PtS₂O₈ (P3̄)
functional: DFT-HSE06
calculated E_g^dir: 3.49 eV

calcium oxide (CaO₂) (I4/mmm)
functional: DFT-HSE06
calculated E_g^dir: 5.04 eV

rhodium tantalum oxide (RhTa₉O₂₄) (P1)
functional: DFT-HSE06
calculated E_g^dir: 3.43 eV

W₅Si₃Te₃Se₇S₆ (Pm)
functional: DFT-HSE06
calculated E_g^dir: 1.83 eV
calculated energy gap including spin-orbit interaction: 1.44 eV

Co₇TaTiHf₅CaSb₇As (R3m)
functional: DFT-PBEsol
calculated E_g^dir: 0.79 eV

sodium bismuth selenide (NaBiSe₂) (I4₁/amd)
functional: DFT-HSE06
calculated E_g^dir: 1.05 eV

beryllium gallium thorium nitride (BeGa₂ThN₄) (P3₁21)
functional: DFT-HSE06
calculated E_g^dir: 2.49 eV

Ca3SnTe4 (Pm-3m)
functional: DFT-HSE06
calculated E_g^dir: 0.70 eV

RbAsS₂ (C2/c)
functional: DFT-HSE06
calculated E_g^dir: 3.04 eV

thulium lutetium oxide (Tm₅Lu₃O₁₂) (R3̄)
functional: DFT-HSE06
remark: 4f levels left out
calculated E_g^dir: 5.52 eV

GeNbSbO6 (P3)
functional: DFT-HSE06
calculated E_g^dir: 3.25 eV

GaAl3P4 (P3m1)
functional: DFT-HSE06
calculated E_g^dir: 2.77 eV
calculated energy gap including spin-orbit interaction: 2.41 eV

ordered Sn₀.₇₅Ge₀.₂₅Te (R3m)
functional: DFT-HSE06
calculated E_g^dir: 0.33 eV

ordered Ga₀.₅Al₀.₅BO₃ (R3̄)
functional: DFT-HSE06
calculated E_g^dir: 7.06 eV
calculated energy gap including spin-orbit interaction: 7.05 eV

calcium lead selenide (Ca₃PbSe₄) (I4/mmm)
functional: DFT-HSE06
calculated E_g^dir: 1.69 eV

ZrCoBi (F-43m)
functional: DFT-HSE06
calculated E_g^dir: 2.27 eV

Ga₂ZnGeN₄ (Pmn2₁)
functional: DFT-HSE06
calculated E_g^dir: 3.24 eV
calculated energy gap including spin-orbit interaction: 3.24 eV
calculated density: 6.09 g/cm³
energy above the convex hull of competing phases: -1 meV atom⁻¹
experimental value: Ga2ZnGeN4 (alloy, P63mc): band gap = 3.02 eV

cesium telluride (Cs₂Te₃) (Cmc2₁)
functional: DFT-HSE06
calculated E_g^dir: 1.35 eV
calculated energy gap including spin-orbit interaction: 1.21 eV
calculated density: 4.53 g/cm³
energy above the convex hull of competing phases: -24 meV atom⁻¹

calcium rhodium oxide (CaRh₂O₄) (Pnma)
functional: DFT-HSE06
calculated E_g^dir: 2.77 eV
calculated energy gap including spin-orbit interaction: 2.76 eV

Ca₄GeTe₅ (R3̄m)
functional: DFT-HSE06
calculated E_g^dir: 2.19 eV
calculated energy gap including spin-orbit interaction: 1.95 eV

La3Mg2Sb3O14 (R-3m)
functional: DFT-HSE06
calculated E_g^dir: 4.61 eV

platinum tin oxide (Pt₃SnO₈) (Pm)
functional: DFT-HSE06
calculated E_g^dir: 2.97 eV

La3In5O12 (Ia-3d)
functional: DFT-HSE06
calculated E_g^dir: 3.71 eV
calculated density: 6.61 g/cm³
energy above the convex hull of competing phases: 27 meV atom⁻¹

NaP4N7 (C2/c)
functional: DFT-HSE06
calculated E_g^dir: 5.73 eV

copper titanium niobium oxide (CuTiNbO₅) (P2₁)
functional: DFT-HSE06
calculated E_g^dir: 2.65 eV
calculated energy gap including spin-orbit interaction: 2.50 eV
calculated density: 4.27 g/cm³
energy above the convex hull of competing phases: 11 meV atom⁻¹

AlCuGeSiAs₄ (Pc)
functional: DFT-HSE06
calculated E_g^dir: 1.24 eV
calculated density: 4.70 g/cm³
energy above the convex hull of competing phases: 11 meV atom⁻¹

Al(NH3)Br3 (R3m)
functional: rev-vdW-DF2
calculated E_g^dir: 3.96 eV

Ti6Ga2O (Fm-3m)
functional: DFT-HSE06
calculated E_g^dir: 0.37 eV
calculated energy gap including spin-orbit interaction: 0.31 eV

GaGeO₂N (C2/m)
functional: DFT-HSE06
calculated E_g^dir: 4.11 eV

pyrophyllite dehydroxylate (Al₂Si₄O₁₁)
functional: DFT-HSE06
calculated E_g^dir: 6.13 eV

BiPb₂TlCs₄O₆ (P2₁)
functional: DFT-HSE06
calculated E_g^dir: 2.40 eV
calculated energy gap including spin-orbit interaction: 1.92 eV
calculated density: 6.18 g/cm³
energy above the convex hull of competing phases: -5 meV atom⁻¹

lead lanthanum titanium oxide (Pb₄La₄Ti₇O₂₄) (P3)
functional: r2SCANh
calculated E_g^dir: 3.28 eV
calculated energy gap including spin-orbit interaction: 3.26 eV
calculated density: 7.32 g/cm³
energy above the convex hull of competing phases: 32 meV atom⁻¹